Computed values

At the r2SCAN+rVV10 level, a sheet of alpha-SnSe (Pnma) (1 layer) (remark: doubtful: it includes the strain energy of another functional's geometry) shows a ΔEf of -0.32 eV/atom.
According to DFT (PBE), a (110) film of MgSc2Al (about 7 Å thick, with Cd for the outermost Mg) has a DOS within ~0.2 eV of EF of 1.079 states/eV per atom.
At the DFT (PBE) level, orthorhombic Pt2GeSi(010) surface (Pmc21) (slab thickness = 18.3 Å) shows a DOS within ~0.2 eV of EF of 0.411 states/eV per atom.
At the DFT (PBEsol) level, a neutral Co-on-Ag antisite in AgCoO2 (R-3m) (28-atom cell, from the pure elements) shows an E_form of 0.75 eV.
At the RPBE level, cubic HfSiO4(110) surface (F-43m) (slab thickness = 11.7 Å) shows an electron affinity χ of 4.70 eV.
At the HSE06 hybrid DFT level, tetragonal HfSiSe(100) surface (P4/nmm) (slab thickness = 3.6 Å) shows an electron affinity χ of 4.63 eV.
At the DFT-LDA level, trigonal InAuTe2(11-20) surface (P3m1) (slab thickness = 9.1 Å) shows an ionization potential of 5.28 eV.
Measurements on AlSb (F-43m) find a volume of 28.86 Å³/atom (diffraction). At the DFT (PBE) level, AlSb shows a volume per atom of 30.3 Å3/atom.
According to DFT (PBE), orthorhombic CoFe2 (Cmme) has a calculated bandgap of 0.00 eV.
According to revPBE+D3(BJ), the Se_N defect (site 2 of 8) in monoclinic Ge5SiN8 (Pm) (sublattice concentration 1/16) (remark: doubtful: it includes the strain energy of another functional's geometry) has a substitution energy of 2.79 eV.
At the DFT (PBE) level, the neutral V_Ta defect (site 1 of 2) in rhombohedral NbTa3C4 (R-3m) (supercell size: 32 atoms) shows a DOS within ~0.4 eV of EF of 0.322 states/eV per atom.
At the DFT (PBEsol) level, the W_V defect in perovskite VRbF3 (sublattice concentration 1/8) shows a cell length a of 4.170 angstrom, a mean dopant-site bond length (CN = 6) of 2.106 angstrom and a lattice volume change on a per-atom basis of 1.565 %.